Calculated properties

## Rh2ZnGe [Fm-3m], neutral Ge vacancy, 32-atom cell
r²SCAN results
mean outward shift of the defect site's first shell of neighbours: 0.078 Å
largest shift of a host atom: 0.121 Å

## RbLiPdF6 [P312]
WC results
remark: without LO-TO splitting
top optical phonon: 604 cm-1

## Z phase (NbCrN), neutral N on the Cr site, simulation box of 24 atoms
GGA-PBEsol results
density of states within about 0.4 eV of the Fermi level: 0.484 states/eV per atom

## Al6 Co1 Ge2 [P31m, No. 157], neutral Al monovacancy (10-fold site), simulation box of 27 atoms
HISS results
density of states within about 0.4 eV of the Fermi level: 0.234 states/eV per atom

## Co3 Rh3 W2 [P-6m2, No. 187], neutral W monovacancy (site 2 of 2), simulation box of 24 atoms
HSE06 results
density of states within about 0.4 eV of the Fermi level: 0.372 states/eV per atom
spin polarisation near the Fermi level: 0.43 %
net spin moment of the cell: 14.24 μB
largest spin moment on one atom: 2.061 μB

## Ag2 In1 Sn1 Te4 [I-42m, No. 121], Pb dopant on an Ag site, 1/8 substitution
GGA-PBEsol results
density of states within about 0.4 eV of the Fermi level: 0.285 states/eV per atom

## Ag3 In1 [P6_3/mmc, No. 194], Zn dopant on an In site, 1/6 substitution
r²SCAN results
density of states within about 0.4 eV of the Fermi level: 0.300 states/eV per atom

## Sn1 Ti3 [Cmcm, No. 63]
HSE06 results
calculated band gap: 0.0 eV

## K1 Na1 O2 Zn1 [C2/c, No. 15], (010) surface, t_film = 9.6 Å
r²SCAN results
ionization energy: 2.5 eV

## Fe5 Pd2 Pt3 [P4/mmm, No. 123], (101) surface, t_film = 10.6 Å
MGGAC results
net moment: 1.8 μB/atom

## Li1 Nb3 O8 [Cmcm, No. 63], Pb dopant on a Li site, 1/4 substitution
HSE06 results
calculated widest gap near the Fermi level: 3.716 eV
calculated gap between filled and empty levels: 0.000 eV
lab value: undoped Li1 Nb3 O8 (P21/c): band gap = 3.71 eV (powder, diffuse reflectance)

## Mo6 Ta2 W1 [C2/m, No. 12], (100) surface, t_film = 12.2 Å
HSE06 results
work function: 3.9 eV

## Al2 Cu8 Ga1 [P-1, No. 2]
r²SCAN results
density of states within about 0.4 eV of the Fermi level: 0.266 states/eV per atom

## BaZnCl4 [Pbcn], (001) surface, 6.8 Å film
r²SCAN results
calculated smallest direct gap: 5.496 eV

## Ba1 Si1 Zn1 [P6_3/mmc, No. 194]
r²SCAN results
lattice constant a: 4.350 Å
lattice constant c: 9.847 Å
density: 4.751 g/cm³
mean distance to the nearest neighbour: 2.846 Å
shortest distance between two atoms: 2.511 Å
lab value: a = 4.387, c = 9.683 Å (diffraction)

## Ba2 Si1 Sn1 Zn2 [P-6m2, No. 187], (11-20) surface, t_film = 6.7 Å
r²SCAN results
surface energy: 0.8 J/m2